| Compound | Space group | System | Functional | Remark | Result | experimental value |
|---|---|---|---|---|---|---|
| GaNb₂C | R3̄m | neutral Nb vacancy (V(Nb)), cell size N_atoms = 28 | r²SCAN | - | average outward displacement of the defect's nearest neighbors 0.029 Å; displacement d_max of the most displaced host atom 0.121 Å | - |
| MgHf2Ni9 | P4/mmm | Zr substituting for Hf, 1 in 8 | SCAN+rVV10 | - | DOS within ~0.4 eV of E_F 0.576 states/eV per atom; degree of spin polarisation around E_F -36.62 %; net spin magnetic moment per cell 5.055 μB; highest spin moment of any atom 0.552 μB | - |
| Cu₂NiMg₄ | R3̄m | - | HISS | - | calculated band gap 0.0 eV | - |
| TaFeRa₂O₆ | Fm3̄m | N dopant on an O site (N(O)), on 1 of 24 sublattice sites | r²SCAN | not the ground state | cell length a 8.229 Å; avg. dopant–NN distance (2 neighbors) 2.006 Å; ΔV/V (per-atom volumes) 0.140 % | - |
| B3 BeSe | - | Bi dopant on a Be site (Bi(Be)), on 1 of 27 sublattice sites | r²SCAN | doubtful | net spin magnetic moment per cell 0.250 μB; highest spin moment of any atom 0.060 μB | - |
| ZnAu₅Pd₂ | Pbam | - | GGA-PBEsol | - | E_form -0.2 eV atom⁻¹ | - |
| Ti₅Mg | P6̄m2 | neutral Ti vacancy (V(Ti)) (site 3 of 3), cell size N_atoms = 24 | r²SCAN | doubtful: the cell, or its vacuum, may be too small for this result | average outward displacement of the defect's nearest neighbors -0.001 Å | - |
| AgCd2GaSe4 | Fmm2 | - | HSE | - | calculated band gap 1.4 eV | AgCd2GaSe4 (phase not stated): band gap 1.74 eV (77 K, approximate value) |
| CdVO3 | Pnma | - | r²SCAN | - | highest spin moment of any atom 0.785 μB | - |
| Sn₂Ag₄Au₃ | C2/m | (0 0 1) slab, film thickness 16.7 Å | r2SCAN+SOC | - | electron work function 4.6 eV | - |
| InNaP | C2/m | Ge dopant on a P site (Ge(P)), on 1 of 12 sublattice sites | GGA-PBEsol | - | substitutional energy 1.0 eV | - |
| Zn₃LaN₃ | P6₃/mmc | neutral N vacancy (V(N)) (3-fold site), 42-atom host supercell, chemical potentials taken from the elemental phases | r²SCAN | - | ΔE_f 2.8 eV | - |
| TiW₂SiC₄ | P3m1 | N dopant on a C site (N(C)) (next to 4 W), on 1 of 16 sublattice sites | vdW-DF-cx | doubtful: the average over energy may be far from the value at the Fermi level itself, and can even change the other way | DOS within ~0.4 eV of E_F 0.412 states/eV per atom | - |
| rock-salt CdS | Fm3̄m | Sb dopant on a Cd site (Sb(Cd)), Sb doping level: 25% | rSCAN | doubtful | net spin magnetic moment per cell 0.294 μB; highest spin moment of any atom 0.092 μB | - |
| Co3Pt3Ni2 | Immm | - | r²SCAN | - | magnetic moment per atom 1.1 μB/atom | - |
| TaZrHf₂S₈ | C2/m | 2D form, layer number N = 1 | HSE06+D3(BJ) | doubtful: it includes the strain energy of another functional's geometry | E_form -1.5 eV atom⁻¹ | - |
| Cu3PSe4 | Pmn21 | Ga substituting for Cu (site 1 of 2), 1 in 12 | HSE | - | calculated largest spacing between adjacent energy levels near the Fermi level 0.202 eV; calculated gap between the highest occupied and lowest unoccupied levels 0.202 eV | Cu3PSe4 (Pmn21): optical gap 1.4 eV (at room temperature, by diffuse reflectance, on a powder) |
| TaInBaO₅ | - | (110) thin film, thickness: approx. 11 Å, indexing: ordered cell | r²SCAN | - | VBM depth below vacuum 5.6 eV | - |
| L12 TiIr3 | Pm-3m | Pd substituting for Ir, 1 in 24 | PET-MAD-S 1.6 (machine-learned potential) | - | substitutional energy 0.4 eV | - |
| V₃Nb₂HfN₆ | P3m1 | neutral Hf-on-Nb antisite defect (Hf(Nb)) (site 2 of 2), 48-atom host supercell, chemical potentials taken from the elemental phases | GGA-PBEsol | - | ΔE_f -0.6 eV | - |
| tetragonal TiSrO₃ | - | Mo dopant on a Ti site (Mo(Ti)), on 1 of 8 sublattice sites | r²SCAN | - | net spin magnetic moment per cell 2 μB; highest spin moment of any atom 0.936 μB | - |
| CrNi3S4 | P-43m | neutral B interstitial, 32-atom cell | GGA-PBEsol | - | DOS within ~0.4 eV of E_F 0.644 states/eV per atom; net spin magnetic moment per cell 0.000 μB; highest spin moment of any atom 0.000 μB | - |
| Hf2ZrSe6 | C2/m | - | rev-vdW-DF2 | doubtful: the gap is so narrow that the bands may be inverted | hole conductivity effective mass (directional harmonic mean) 0.277 m_0 | - |
| MnTe₂ | P3̄m1 | 2D form, layer count 2 | rVV10 | - | DOS within ~0.2 eV of E_F 0.625 states/eV per atom; degree of spin polarisation around E_F 0.04 %; highest spin moment of any atom 3.044 μB; magnetocrystalline anisotropy energy (positive for an easy axis) 0.085 meV/atom; magnetocrystalline anisotropy energy per unit film area (positive for an easy axis) 0.647 mJ/m²; orbital magnetic moment μ_L of the most magnetic species 0.074 μB | - |